crystal; symmetry; system; method; cell volume per atom [Å3/atom]; experiment
monoclinic TaSbO5; P2/m; +1.6% equibiaxial strain in (001); GGA-PBE; 14.3; -
tetragonal NbWO5; I4mm; -; PW91; 18.6; -
hexagonal CaCuP; P6_3/mmc; -; GGA-PBEsol; 17.8; -
hexagonal Zr3Al3C5; P6_3/mmc; -0.5% uniaxial strain parallel to [1-100]; PET-OMat-S (machine-learned potential); 12.3; -
CuAu-ordered In0.5Ga0.5Sb; -; -; PET-OMAD-S+D3(BJ) (machine-learned potential); 30.3; -
CdZnO2; R3m; -; vdW-DF-cx+U; 13.3; -
β-tridymite SiO2; -; -1% equibiaxial strain in (0001); CHGNet 0.3.0 (machine-learned potential); 17.1; unstrained SiO2 (P63/mmc): volume = 15.23 Å³/atom (diffraction)
trigonal ordered MoS0.75Se1.25; P3m1; ordered P3m1 structure with 30% unlike-atom pairs; LDA; 18.6; -
tetragonal ordered Cd0.5Hg0.5Se; P-4m2; +0.5% equibiaxial strain in (001); GGA-PBE; 30.3; -
cubic Laves phase YAl2; -; -; r2SCAN+SOC; 20.2; -
Hf2Ti2CN3; R3m; -; PET-OMat-S (machine-learned potential); 10.9; -
trigonal CdSiN2; P3m1; at 3 gigapascals; GGA-PBEsol; 11.9; -
hexagonal InTe; P6_3/mmc; -; PBE+D4+SOC; 35.3; InTe (Fm-3m): volume = 29.22 Å³/atom (diffraction)
monoclinic In6AlP2As5; Cm; -; r²SCAN; 26.8; -
cubic Fe5Co3; Im-3m; -0.8% equibiaxial strain in (001); SevenNet-l3i5 (machine-learned potential); 10.8; -
monoclinic Sn2GeSiO8; C2; +1.5% equibiaxial strain in (100); GGA-PBEsol; 16.1; -
monoclinic HfRu2TiO8; Pm; at 8 gigapascals; MACE-MPA-0 (machine-learned potential); 11.0; -
tetragonal ordered In0.5Al0.5Sb; P-4m2; -; GGA-PBE; 33.3; -
trigonal NiPd; P-3m1; -; LAK; 14.0; -
trigonal ordered GaSe0.5S0.5; P3m1; +1% uniaxial strain parallel to [11-20]; PBE+D3(BJ); 23.2; -
VGe3; Pm-3n; +0.8% uniaxial strain along [111]; GGA-PBEsol; 15.7; -
SmTiO2S; P4/mmm; -; MACE-MPA-0 (machine-learned potential); 14.8; -
rhombohedral Pd4Ni3Cu6Ga; R3; -; GGA-PBE; 13.0; -
rhombohedral ordered GaTe0.5S0.5; R-3m; -; MACE-MPA-0 (machine-learned potential); 22.5; -
monoclinic CdHg2Zn5Se8; Pm; -; Stillinger-Weber (force field); 24.6; -
orthorhombic Co3Cu; Pmmm; -; MACE-MPA-0 (machine-learned potential); 11.2; -
tetragonal LaAlSi; I4_1md; -; PET-OMat-S (machine-learned potential); 22.9; -
orthorhombic SrCaAsI; Pmm2; -0.5% equibiaxial strain in (001); LAK; 45.3; -
cubic Ni2PdSn; Fm-3m; -; GGA-PBEsol; 13.6; -
monoclinic ordered Mg0.75Hg0.25O; P2/m; -; SevenNet-0 (machine-learned potential); 11.1; -
Mg2SnSiN4; I-4; +4.5% biaxial strain in the (001) plane; PET-OMat-S+D3(BJ) (machine-learned potential); 12.4; -
rhombohedral Ta4OsFe2Ir; R-3m; -2.4% uniaxial strain parallel to [0001]; GGA-PBEsol; 15.0; -